Calculated properties

PET-OMat-S (machine-learned potential) gives SrMgSi (F-43m) a V/N of 29 Å³ per atom.

DFT-LDA predicts that Ta6GeSi2 (P-62m) has a V/N of 16 Å³ per atom.

LAK gives Sn2GeSi (C2) (-1.2% uniaxial strain parallel to [100]) an energy difference ΔE with respect to the unstrained lattice of 1.318 meV per atom and a stress along the uniaxial loading direction (positive for tension) of -1.213 GPa.

PET-OMAD-S (machine-learned potential) gives Y2NBi (P4/nmm) a bulk elastic modulus of 77 GPa.

SCAN gives Fe2P2O7 (C2/m) a maximum atom-resolved spin moment of 3.692 μB.

When Si3N4 (P63/m) is measured, the volume is 10.39 Å³/atom (200 K, diffraction). OFR2 predicts that cubic Si3N4 has a V/N of 8 Å³ per atom.

SOGGA gives NaAgF2 (P2_1/m) a formation energy from the elements of -1.7 eV per atom.

r2SCAN meta-GGA predicts that SrPbSn2O6 (R3) has a static εr of 14.

r2SCAN meta-GGA gives Na3LiB2F10 (C2/m) a V/N of 12 Å³ per atom.

r2SCAN meta-GGA predicts that HfV2Pd2 (Cmcm) has a mean bond length at the Hf site for 8-fold coordination of 2.695 angstrom.

DFT (PBEsol) predicts that CaTiF6 (Fm-3m) (remark: without LO-TO splitting) has a maximum zone-center phonon frequency (no LO-TO splitting) of 642 1/cm.

LDA (VWN) predicts that CdThBr6 (C2/m) has a computed E_gap of 2.6 eV.